DFT results

| Formula | Symmetry | System | Theory | Remark | Result | expt. |
|---|---|---|---|---|---|---|
| post-perovskite MgGeO3 | Cmcm | Fe substituting for Ge, 8.33% Fe | LC-ωPBE | doubtful: the run may have ended in a false, metastable or unconverged electronic or spin state | calculated widest gap near the Fermi level 9.094 eV; calculated gap between filled and empty levels 9.094 eV; net spin moment of the cell 2 μB; largest spin moment on one atom 1.806 μB | undoped MgGeO3 (Pbca): optical gap 5.68 eV (polycrystal, 295 K, diffuse reflectance) |
| ordered In0.25Al0.75P0.5Sb0.5(11-20) surface | R3m | slab thickness = 6.3 Å | hybrid DFT (HSE06) | - | calculated smallest direct gap 0.814 eV | - |
| Sn3FeCa(100) surface | I4mm | slab thickness = 9.4 Å | DFT-PBEsol | doubtful: the cells may differ in a second way, such as a distortion that only some of them made, so their differences needn't come from the stated change | largest spin moment on one atom 1.684 μB | - |
| β-indium monoselenide | - | Hg dopant on an In site (Hg_{In}), 1 in every 16 substituted | PET-OMat-S+D3(BJ) (machine-learned potential) | - | substitution energy 0.91 eV | - |
| PdVNb6(100) surface | I4/mmm | slab thickness = 9.1 Å | DFT (r2SCAN) | - | work function 4.36 eV | - |
| RhNaK2F6 | Fm-3m | Ir dopant on a Rh site (Ir_{Rh}), 1 in every 4 substituted | hybrid DFT (HSE06) | - | calculated widest gap near the Fermi level 3.648 eV; calculated gap between filled and empty levels 3.648 eV | - |
| Ti5Co6Cu | Immm | - | DFT-PBEsol | - | lowest optical phonon at the zone centre (negative if imaginary) 121.1 cm⁻¹ | - |
| CoVZr | Imma | - | DFT (r2SCAN) | - | volume 14.9 Å³/atom | - |